Computed values

| compound | symmetry | system | experiment | functional | remark | result |
|---|---|---|---|---|---|---|
| Li3SbTe8 | I4/mmm | - | - | r2SCAN+rVV10 | - | ΔHf -0.38 eV per atom |
| F6FeK2Mg | Immm | - | - | r2SCAN+U | - | calculated smallest direct gap 3.42 eV |
| L12 Pt3Zn | Pm-3m | - | volume 14.75 Å³/atom (diffraction) | r²SCAN | - | average volume per atom 14.9 Å³ per atom |
| F6Ge2TeTi | P1 | ISPIN = 1 | - | r2SCAN+D4 | - | density 3.86 g cm⁻³ |
| H3NaPt | Pm-3m | - | - | GGA-PBEsol | - | room-temperature resistivity 1.4 μΩ cm |
| H2W | Fm-3m | - | - | r²SCAN | - | ΔHf 0.35 eV per atom |
| KS2Ti | P63/mmc | - | - | r²SCAN | - | largest atomic magnetic moment 0.78 μB; magnetization 0.00 T; magnitude of the spin polarisation P at the Fermi energy 0.0 %; E(lowest non-FM order) − E(FM) -1 meV per magnetic atom |
| CsCuMoSe4 | I-4 | - | - | r2SCAN+rVV10 | - | pressure derivative of the average refractive index (dn/dP) 108.51 10⁻³ per GPa; highest photoelastic stress coefficient 132.06 per TPa; maximum acousto-optic figure of merit M2 for longitudinal waves 740.2 10⁻¹⁵ s³/kg; maximum Brillouin figure of merit n⁷p²/(ρv) 5577.4 10⁻⁹ m² s/kg |
| InK2NaP2 | Ibam | - | - | vdW-DF3-opt2 | - | ΔHf -0.47 eV per atom |
| Hf2ScSi2 | P4/mbm | - | - | r²SCAN | - | net spin moment 0.14 μB/atom |
| BiBr3 | Pnnm | - | - | r2SCAN+D4 | - | electron density-of-states effective mass 2.40 m0; smallest vertical gap to the next band up among states near the conduction band edge 0.00 eV; smallest principal value of the conduction-band effective mass tensor 0.53 m0; electron effective mass in the heaviest direction 2.66 m0; CB to CB+1 separation ΔE at the CBM k-point 0.13 eV; hole density-of-states effective mass 2.14 m0 |
| GeO4Zr | Cmmm | - | GeO4Zr (I41/a): highest zone-centre phonon 802 cm⁻¹ (powder, Raman spectroscopy) | r²SCAN | without LO-TO splitting | highest-frequency Γ mode without LO–TO splitting 805 cm⁻¹ |
| Al4Pt3Rb | P4/mmm | - | - | r²SCAN | - | density 7.63 g cm⁻³; E_hull (compound itself excluded from the hull) 216 meV/atom; cohesive energy 4.76 eV per atom; total DOS at the Fermi energy 0.39 per eV per atom |
| HOTi | Pmmn | - | - | r2SCAN, for the best-conducting or the mean polarisation | - | lowest plasmon energy for the electric field along the most conductive direction or averaged over directions 3.04 eV |
| H4TcTi3 | P4/mmm | - | - | r²SCAN | - | ΔHf -0.54 eV per atom |
| BN | R3m | - | BN (hexagonal, AA' stacking, P63/mmc): highest zone-centre phonon 1367 cm⁻¹ (infrared spectroscopy) | HSE | without LO-TO splitting | highest-frequency Γ mode without LO–TO splitting 1396 cm⁻¹ |
| Na3Sb2Sn | Cmmm | - | - | r2SCAN+rVV10 | - | lowest principal plasma energy 3.79 eV; solar absorptance αs (flat surface) 26 %; plasmonic quality factor −ε1/ε2 at 633 nm 5.47; optical reflectance for 633 nm light 66 % |
| Cl3CsSn | R3m | - | - | r2SCAN, of the electrons alone | - | Δn 0.060; refractive index n 2.125 |
| LiS2Sb | Cmc21 | - | - | r2SCAN+rVV10 | - | average volume per atom 22.1 Å³ per atom |
| BiS2Tl | Fd-3m | - | - | r2SCAN+rVV10 | - | ΔHf -0.48 eV per atom |
| Mg2PdSi | F-43m | - | - | r²SCAN | - | density 4.80 g cm⁻³; E_hull (compound itself excluded from the hull) 229 meV/atom; cohesive energy 3.30 eV per atom; total DOS at the Fermi energy 0.21 per eV per atom |
| Na2CaPbO4 | P2/m | - | - | GGA-PBEsol | - | ΔHf -1.77 eV per atom |
| Cs2S | P-3m1 | - | - | r2SCAN, of the electrons alone, at long wavelengths | - | Δn 0.094; refractive index n 1.868 |
| PrRh3Si2 | Imma | - | - | r2SCAN+rVV10 | - | current spin polarization (I_maj − I_min)/(I_maj + I_min) 0.0 %; vF (rms) 5.65 10⁵ m/s; minimum plasma frequency over all directions 2.22 eV; bulk resistivity times mean free path, ρ0λ 35.5 10⁻¹⁶ Ω m²; ρ0λ along the optimal transport axis 22.4 10⁻¹⁶ Ω m²; resistivity times electron mean free path along the axis where the product is largest 52.2 10⁻¹⁶ Ω m² |
| InGaF4 | Cmcm | - | - | HSE06, on the structure from r2SCAN | - | optical dielectric constant ε∞ calculated with HSE06 2.88 |
| N2NaV | P4/nmm | - | - | r²SCAN | - | net spin moment 0.00 μB/atom |
| BH4I3Sr2 | R3m | - | - | r²SCAN | - | average volume per atom 26.0 Å³ per atom |
| Mg2Pt3O8 | R-3m | - | - | Boltzmann equation in r2SCAN | - | wave-like tunneling fraction of the lattice thermal conductivity at room temperature from the Boltzmann transport equation with r2SCAN 2 %; average lattice thermal conductivity at room temperature from the Boltzmann transport equation with r2SCAN 21.36 W/(m·K); κL,max/κL,min at room temperature (r2SCAN, BTE) 2.24; 300 K lattice thermal conductivity (LTC) in the lowest-κ direction from r2SCAN Boltzmann transport calculations 11.69 W/(m·K); mean relative spectral width of the phonon modes at room temperature from Boltzmann transport theory at the r²SCAN level 1.4 %; κL (r2SCAN, T = 300 K, grain size 20 nm) 5.6 W/(m·K) |
| Al2Si2Y | P-3m1 | - | volume 20.06 Å³/atom (diffraction) | r2SCAN+rVV10 | - | average volume per atom 19.9 Å³ per atom |
| Cd4Pt2Sr | P42/mnm | - | volume 21.71 Å³/atom (293 K, diffraction) | r²SCAN | - | average volume per atom 21.9 Å³ per atom |
| BaNNbO2 | P4mm | - | - | r2SCAN, of the electrons alone, at long wavelengths | - | refractive index n 2.315; Δn 0.038 |
| Ba2N3 | P-1 | - | - | r2SCAN+rVV10 | - | net spin moment 0.03 μB/atom |